* cubic perovskite BaRuO3 (Pm-3m): PBE (remark: doubtful) magnetization M 0.42 μ_B/atom; vs lab value: saturation moment per atom = 0.16 μB (3C cubic perovskite)